At the SCAN level, Al2BN3 in P3m1 (remark: doubtful) shows a mean electron mass of 0.65 electron masses.
At the PET-OMat-S (machine-learned potential) level, Hg₄SnSe₅ in I4/mmm shows a lowest optical phonon at the zone centre (negative if imaginary) of 21.36 cm⁻¹.
In the lab, unstrained BaTiO3 (Pm-3m) shows a band gap of 3.41 eV (thermal gap from high-temperature equilibrium conductivity (above 600 C), conductivity minimum vs PO2). According to HSE03, cubic BaTiO3 in Pm-3m (+1% biaxial strain in the (001) plane) has a calculated band gap of 2.74 eV.
According to DFT (r2SCAN), InGeSbTe4 in I-4m2 (at 4 GPa) has a volume of 28.9 Å³ per atom.
According to DFT (PBE), Sr₂TiNbO₆ in P4/mmm (-3% equibiaxial strain in (001)) has a volume of 12.3 Å³ per atom.
At the DFT (PBE) level, Cs₂KInI₆ in Fm3̄m ((001) biaxial strain, ε∥ = +2.4%, ε⊥ = 0) shows a calculated band gap of 1.08 eV.
At the optB86b-vdW level, zinc-blende Si₀.₅Ge₀.₅ shows an energy of formation of 0.04 eV per atom.
As measured, MnO (Fm-3m) has a volume of 10.99 Å³/atom (diffraction). At the SevenNet-0 (machine-learned potential) level, MnO in R3̄m (remark: doubtful) shows a volume of 11.4 Å³ per atom.
According to DFT (PBEsol), TiMo₂SnS₈ in C2/m (+1.5% axial strain in the [100] direction) has a density of states within about 0.4 eV of the Fermi level of 0.477 states/eV per atom, an energy relative to the unstrained cell of 1.064 meV/atom and a uniaxial stress, positive in tension of 1.137 GPa.
According to DFT (PBEsol), Sr₂TiN₂Br₂ in I4/mmm has a volume of 19.6 Å³ per atom.
According to DFT (PBEsol), Hf₂N in P4₂/mnm (+3.6% equibiaxial strain in (001)) has a volume of 15.8 Å³ per atom.
According to PBE+D3(BJ), W4SSe7 in Cm (+3% uniaxial strain along [100]) has a longest distance from Se to its first shell of neighbours of 2.548 Å and a mean transverse strain of -0.240 %.